Formula & Space group & System & Theory & Remark & Mean atomic volume [Å³ per atom] & lab value \\
\hline
C$_6$H$_8$N$_2$ & P2$_1$/c & - & HSE06+D3 & - & 8.9 & volume = 9.21 Å³/atom (296 K, diffraction) \\
K$_2$LiScBr$_6$ & I4/m & (001) biaxial strain, ε = -0.75% & r2SCAN & - & 29.3 & - \\
ZrCrP & Pnma & - & r2SCAN & - & 15.4 & - \\
BeO & P4$_2$/mnm & (001) biaxial strain, ε = +1% & Tersoff (force field) & - & 8.1 & unstrained BeO (P42/mnm): volume = 6.97 Å³/atom (diffraction) \\
TiVGe & I4/mmm & - & r2SCAN & - & 15.0 & - \\
Ti2NiF9 & P-3m1 & - & r2SCAN & doubtful & 14.5 & - \\
hexagonal ZnTiO$_3$ & - & (0001) biaxial strain, ε = +1% & r2SCAN & - & 10.5 & - \\
TaRu5Si4 & P4/mmm & - & MACE-MPA-0 (machine-learned potential) & - & 13.3 & - \\